Ru4 Sc3 V1 (P4/mmm, No. 123) | GGA-PBEsol | volume per atom 15 Å³/atom
Al2 Se2 Te1 (I4₁md, No. 109), at a pressure of 4 GPa | OFR2 | volume per atom 25 Å³/atom
Al1 Fe3 Ga2 (P4/mmm, No. 123) | GGA-PBEsol | volume per atom 12 Å³/atom
Co3 Ge1 (Pm3̄m, No. 221) | GGA-PBEsol | volume per atom 11 Å³/atom
Al1 As5 Ga2 In2 (I4̄m2, No. 119) | HSE06 | volume per atom 25 Å³/atom
cubic CsGeBr₃ | PET-OMAD-S (machine-learned potential) | volume per atom 33 Å³/atom
Al1 Nb1 Ru3 Ti1 (Amm2, No. 38) | GGA-PBEsol | volume per atom 14 Å³/atom
Fe1 Ge3 La1 (I4mm, No. 107) | r2SCAN+rVV10 | volume per atom 19 Å³/atom [lab value: volume 19.01 Å³/atom (295 K, diffraction)]
ordered InAs₀.₈Sb₀.₂ (R3m, No. 160) | GFN1-xTB (tight binding) | volume per atom 29 Å³/atom
Au1 Si2 Ti1 (P4/mmm, No. 123) | r2SCAN+SOC | volume per atom 15 Å³/atom
Cl2 I1 Rb1 (P6₃/mmc, No. 194) | r2SCAN+D3(BJ) | volume per atom 46 Å³/atom
HfRuP (P-62m) | r2SCAN+rVV10 | volume per atom 15 Å³/atom
C2 Cs1 Cu1 (P4₂/mmc, No. 131) | r2SCAN+SOC | volume per atom 28 Å³/atom
C1 Sn1 Ti3 (Pm3̄m, No. 221) | HSE06 | volume per atom 15 Å³/atom
ZnGaSbTe (R3m) | GGA-PBEsol | volume per atom 28 Å³/atom
Ti6BP2 (P-62m) | OFR2 | volume per atom 14 Å³/atom
S1 Se3 Sn1 Ta1 (P3m1, No. 156) | optB88-vdW | volume per atom 24 Å³/atom
As4 Ga2 Si1 Zn1 (I4̄2m, No. 121), +2% (100) biaxial strain | r²SCAN | volume per atom 23 Å³/atom
Cu3 S2 Sn2 (R3̄m, No. 166) | LDA | volume per atom 16 Å³/atom
Ga2N (P63mc) | PET-OMAD-S (machine-learned potential) | volume per atom 12 Å³/atom
C3 W2 Zr2 (Imm2, No. 44) | PET-OMat-S (machine-learned potential) | volume per atom 13 Å³/atom
Cu2 Ge1 Mg1 Se4 (I4̄2m, No. 121), under uniaxial strain of +1.5% in the [001] direction | GGA-PBEsol | volume per atom 22 Å³/atom
ordered AlAs₀.₈Sb₀.₂ (I4̄m2, No. 119) | vdW-DF3-opt2 | volume per atom 24 Å³/atom
Na3AsS4 (I-43m) | HSE06 | volume per atom 22 Å³/atom